DFT results

r²SCAN+rVV10 predicts that BeCu2SiS4 (I-4, no. 82) has an average volume per atom of 16.4 Å³ per atom.

HSE06+D3 gives Ca4Bi2S7 (R-3m) a net magnetic moment μ of 0.00 μB/atom.

HSE06 predicts that MoMgCa2O6 (P21/c, no. 14) has a calculated band-gap energy of 3.93 eV.

r2SCAN predicts that NiCs2O4 (Pnma, no. 62) has a rigidity modulus of 12 GPa and a Young modulus of 32 GPa.

r²SCAN+U+rVV10 predicts that MgCuSe4O10 (P-1, no. 2) has a rigidity modulus of 20 GPa and a Young modulus of 49 GPa.

r²SCAN+rVV10 predicts that CsAgHfTe2Se (P21/m) has a mass density of 6.68 g/cm^3 and an energy of cohesion of 4.14 eV/atom.

r2SCAN gives CrAlB4 (P6/mmm) a formation enthalpy of -0.16 eV/atom.

HSE06 predicts that In4SnSe2S6 (R3m) has a calculated band-gap energy of 0.88 eV.

r2SCAN predicts that the (301) facet of ZnSbTe (Pnma, no. 62) has a workfunction of 4.94 eV.

r2SCAN predicts that Hf5Sn3 (P63/mcm) (elements: metals) has a minimum site-exchange energy of two unlike atoms of 3.06 eV.

r2SCAN gives Cu3HfSe4 (P-43m) a mass density of 6.18 g/cm^3, a formation energy ΔEcp relative to the most competing phases of 74 meV/atom, an energy of cohesion of 4.15 eV/atom and an electronic DOS g(EF) of 0.96 per eV per atom.

r2SCAN predicts that Pt3Li2P (P4332, no. 212) has an average volume per atom of 15.0 Å³ per atom.

r2SCAN gives ZnSr2AsN (P4/mmm, no. 123) a net magnetic moment μ of 0.00 μB/atom.

r2SCAN predicts that the (331) facet of HfCo2Ge (Fm-3m, no. 225) has a surface energy of 2.27 J/m2.

r2SCAN predicts that K4Pd3S2 (P-3m1) has an average volume per atom of 24.8 Å³ per atom.

PBEsol predicts that the (10-12) facet of AlZrPt2 (P63/mmc, no. 194) has a workfunction of 4.24 eV.

r²SCAN+rVV10 gives the (0001) facet of Nb2Sn2Se4Cl3 (R3, no. 146) a workfunction of 5.59 eV.

r2SCAN gives InZr2CSb (P3m1, no. 156) an average volume per atom of 22.0 Å³ per atom.

r2SCAN gives the (021) surface of Co6Pt2Si (Cmcm) a surface energy of 2.04 J/m2.

r²SCAN+rVV10 predicts that zinc diselenite (ZnSe2O5) (Pbcn, no. 60) has an average volume per atom of 13.2 Å³ per atom.

r²SCAN+rVV10 predicts that KNaSrTeI2 (Ibam) has a conduction-band density of states effective mass of 0.85 m₀, a hole DOS mass of 3.26 m₀, a minimum energy separation to the next conduction band for states near the CBM of 0.04 eV, a minimum directional electron effective mass of 0.34 m₀, a maximum directional electron effective mass of 5.18 m₀ and a splitting between the spin-up and spin-down conduction band minima of 0.00 eV.

r²SCAN+rVV10 gives cubic perovskite strontium germanate a net magnetic moment μ of 0.00 μB/atom.

r2SCAN gives chrome carbide (Cr3C2) (Fddd, no. 70) a rigidity modulus of 128 GPa and a Young modulus of 303 GPa. In experiments on Cr3C2 (Pnma), the shear modulus is 182 GPa (polycrystal, ultrasonic interferometry) and the Young's modulus is 400 GPa.

r²SCAN+rVV10 gives the (301) surface of Ag4PbMg13In2Te20 (I-4) (remark: may be polar) a surface energy of 0.54 J/m2.

r²SCAN+rVV10 gives the (0001) facet of Cs3B2C6 (R-3m, no. 166) a workfunction of 1.86 eV.

r2SCAN gives the neutral gallium vacancy (V_Ga) in Mo2Ga3Y3O12 (Ia-3d, no. 230) (Ga-rich conditions) a defect formation enthalpy ΔHf of 1.83 eV.

HSE06 predicts that ordered In1.5Al5.5O9 (R32, no. 155) has a calculated band-gap energy of 0.78 eV.

r²SCAN+rVV10 predicts that BaYO2 (P63/mmc) has a formation enthalpy of -3.05 eV/atom.

r2SCAN gives the (211) facet of cobalt monoboride (CoB) (Pnma, no. 62) (nonmagnetic calculation) a workfunction of 5.09 eV.

r²SCAN+rVV10 gives the (012) facet of SnBaS3 (Pnma, no. 62) a surface energy of 0.59 J/m2.

r2SCAN gives Ir3ZrHf2Li3Si3 (P3m1, no. 156) a rigidity modulus of 82 GPa and a Young modulus of 213 GPa.

r2SCAN predicts that Sn4Mn4Nd3 (Immm, no. 71) has a rigidity modulus of 46 GPa and a Young modulus of 113 GPa.